Computed values

* L12 FePt3 (space group #221): WC (remark: not the ground state) mean density of states in a window of roughly ±0.2 eV centred on EF 1.165 states/eV per atom, mean carrier speed at the Fermi energy 3.045 10⁵ m/s, near-EF spin polarization -39.83 %, largest local spin magnetic moment μ_spin 3.181 μ_B; vs experiment: ordered moment 3.3 μB (for Fe, neutron diffraction)
* inverse perovskite La3InN, (001) plane strained biaxially by +4.5%: AM05 mean density of states in a window of roughly ±0.2 eV centred on EF 0.545 states/eV per atom, E_strained − E_unstrained 46.76 meV per atom, mean in-plane stress σ∥ (positive = tensile) 5.683 GPa
* Ba4RhP (space group C2/m): AM05 mean density of states in a window of roughly ±0.2 eV centred on EF 0.707 states/eV per atom
* BaGe5 (space group #191): WC (remark: doubtful) mean density of states in a window of roughly ±0.2 eV centred on EF 0.324 states/eV per atom
* AlB2 (space group #191): WC mean density of states in a window of roughly ±0.2 eV centred on EF 0.125 states/eV per atom
* SrCuPb (space group #194), in the SrCuGe lattice: rev-vdW-DF2 mean density of states in a window of roughly ±0.2 eV centred on EF 0.593 states/eV per atom
* MnFeSe2 (space group #115): r²SCAN+rVV10 mean density of states in a window of roughly ±0.2 eV centred on EF 0.471 states/eV per atom, mean carrier speed at the Fermi energy 3.674 10⁵ m/s, near-EF spin polarization 1.49 %, largest local spin magnetic moment μ_spin 2.776 μ_B
* HfCu2Zn (space group P4/mmm): DFT-PBEsol mean density of states in a window of roughly ±0.2 eV centred on EF 0.650 states/eV per atom, mean carrier speed at the Fermi energy 5.052 10⁵ m/s, C11 131.4 GPa, C12 143.0 GPa, C13 125.2 GPa, C33 174.7 GPa
* Ti2RuFeO6 (space group Cm): BLYP mean density of states in a window of roughly ±0.2 eV centred on EF 0.305 states/eV per atom, near-EF spin polarization -74.04 %, largest local spin magnetic moment μ_spin 3.584 μ_B
* RuRh2Al3 (space group #123): DFT-r2SCAN mean density of states in a window of roughly ±0.2 eV centred on EF 0.259 states/eV per atom
* NbPd2 (space group #71), (001) plane strained biaxially by -1.2%: rMS-RPBEl mean density of states in a window of roughly ±0.2 eV centred on EF 0.608 states/eV per atom, mean carrier speed at the Fermi energy 5.626 10⁵ m/s
* Ga2Al2N3P (space group #160), (0001) plane strained biaxially by +0.5%: DFT (LDA) mean density of states in a window of roughly ±0.2 eV centred on EF 0.083 states/eV per atom